formula & symmetry & system & functional & remark & result & experimental value \\
\hline
Sc3Hf2ZrRu3Ir3 & Imm2, #44 & - & MACE-MPA-0 (machine-learned potential) & - & V/N 17.0 Å^3/atom & - \\
MoPt3 & Pm-3m, #221 & (001) biaxial strain, ε = -1.5% & PBEsol & - & electronic density of states near the Fermi level (within about 0.2 eV) 1.190 states/eV per atom; spin polarisation of the electronic states near the Fermi level 10.15 %; maximum atom-resolved spin moment 1.067 μ_B; total energy per atom referenced to zero strain 7.700 meV atom⁻¹; average in-plane normal stress (+ tensile, − compressive) -5.440 GPa & - \\
Ce2AgAuSn2 & P3m1, #156 & - & PBEsol & - & ρ 9.482 g/cm³; mean nearest-neighbor separation 2.902 Å; cell length a 4.752 Å; lattice parameter c 7.367 Å; avg. NN distance at the Sn site (3 neighbors) 2.810 Å & - \\
Mg2RuCu & P4/mmm & - & HSE06 & - & calculated bandgap 0.00 eV & - \\
TiMnFePt & Pmmm, #47 & uniaxial strain ∥ [001]: -2.4% & PBEsol+DMFT & - & largest screened d-shell local moment in the paramagnetic phase 2.961 μ_B; largest instantaneous d-shell magnetic moment 3.265 μ_B & - \\
RuAl2 & Fddd & +2.4% uniaxial strain along [010] & TPSS & doubtful: the gap is so narrow that the bands may be crossed or inverted & calculated Eg (direct) 1.223 eV & - \\
YSc4GaN6 & P3m1, #156 & - & TPSSh & - & calculated bandgap 0.93 eV & - \\
La4Pd3Rh & P-1 & - & HISS & - & V/N 25.4 Å^3/atom & - \\
Sr5Ag & P4/mmm & - & SevenNet-0 (machine-learned potential) & - & ΔHf -0.10 eV atom⁻¹ & - \\
Fe2Rh8Zn2SnPb3 & I4/mmm, #139 & uniaxial strain ∥ [001]: -1.6% & PBEsol & - & magnetic moment 0.50 Bohr magnetons per atom & - \\
NiWSe4 & P2/c, #13 & - & r²SCAN & - & avg. NN distance at the Se site (3 neighbors) 2.467 Å & - \\
W2S3Se & R3m & R3m order with 5% unlike pairs & LDA & doubtful: it includes the strain energy of another functional's geometry & energy relative to the R3m ordering with 20% unlike pairs 0.160 meV atom⁻¹ & - \\
TaVSi2As2 & P4mm & - & PET-OMAD-S (machine-learned potential) & - & arithmetic mean of the Voigt and Reuss shear moduli 106.8 GPa; Hill-averaged Young's modulus 260.9 GPa; C11 258.3 GPa; C12 113.6 GPa; C13 88.18 GPa; C33 310.6 GPa & - \\
Mo3Se2S2Te2 & Cm, #8 & at a pressure of 4.5 GPa & r2SCAN+SOC & - & directionally averaged hole effective mass (harmonic mean) 0.804 m_e & - \\
IF5 & Cmc21, #36 & - & DD-PBE0 & - & calculated Eg (direct) 9.440 eV & - \\
Sb2SeO6 & Ccce & - & TASK & - & calculated Eg (direct) 2.645 eV & - \\
LiAlS2 & R3m, #160 & - & r²SCAN & - & electron effective mass m* 0.38 m_e & - \\
thortveitite (Sc2Si2O7) & C2/m & at 3 GPa & PBEsol & - & V/N 11.3 Å^3/atom & Sc2Si2O7 (C2/m) at ambient pressure: volume 11.47 Å³/atom (diffraction) \\
LaPt2SbAs & P4/nmm, #129 & - & AM05 & - & electronic density of states near the Fermi level (within about 0.2 eV) 0.306 states/eV per atom & - \\
matlockite-type BaFBr & P4/nmm & - & WC & - & V/N 24.1 Å^3/atom & volume 25.20 Å³/atom (diffraction) \\
Sr2TiPtO6 & Fm-3m & - & HSE06 & doubtful: it includes the strain energy of another functional's geometry & ΔHf -2.45 eV atom⁻¹ & - \\
BaBi2 & P21/m & - & BLYP & - & ΔHf -0.66 eV atom⁻¹ & - \\
CrAu5 & C2/m, #12 & - & PBEsol & - & cell length a 4.984 Å; lattice parameter b 8.535 Å; lattice parameter c 4.962 Å; ρ 17.30 g/cm³; mean nearest-neighbor separation 2.821 Å; lattice angle β of the conventional cell 109.4 ° & - \\
CoCu3Sn4 & P-3m1 & - & BLYP & - & electronic density of states near the Fermi level (within about 0.2 eV) 0.418 states/eV per atom & - \\
CuSiF6 & R-3, #148 & - & OFR2 & doubtful: it includes the strain energy of another functional's geometry & ΔHf -2.46 eV atom⁻¹ & - \\
K3BP2 & C2/c, #15 & - & LDA & - & electron effective mass m* 0.67 m_e & - \\
pyrolusite (MnO2) & - & (001) biaxial strain, ε = -0.75% & HISS & - & magnetic moment 0.00 Bohr magnetons per atom & - \\
Ru6Ag6CuNi3 & Fmm2, #42 & shear strain of +2.25% between the [001] and [100] directions & PBEsol & - & electronic density of states near the Fermi level (within about 0.4 eV) 1.040 states/eV per atom; total energy per atom referenced to zero strain 1.242 meV atom⁻¹; tangential stress 1.260 GPa & - \\
MnRh2Ga4 & P4/mmm, #123 & - & LDA & - & calculated bandgap 0.00 eV & - \\
Sc6WO12 & R-3 & at 3 GPa & r²SCAN & - & cell length a 9.217 Å; lattice parameter c 8.711 Å; ρ 5.018 g/cm³; mean nearest-neighbor separation 1.992 Å; smallest first-neighbour distance of oxygen 1.921 Å; maximum first-shell bond length around oxygen 2.205 Å & Sc6WO12 (R-3) at ambient pressure: a = 9.326, c = 8.826 Å (diffraction) \\
NpBr3 & P63/m, #176 & - & r²SCAN & - & ΔHf -2.09 eV atom⁻¹ & formation enthalpy -725 kJ/mol (hexagonal, 298 K) \\
CsRbHgTe & P4/nmm & - & TM & - & E − E(F-43m ordering) -11.73 meV atom⁻¹ & - \\